Q: What does rVV10 give for CaSi2 (space group P4332)?
A: The V/N is 22 Å³ per atom.
Experiment gives CaSi2 (P-3m1) a volume of 22.25 Å³/atom (diffraction).

Task: estimate the DFT-PBEsol result for lithium bismuthide (space group #194) (+2.4% uniaxial strain along [11-20]).
Answer: V/N 21 Å³ per atom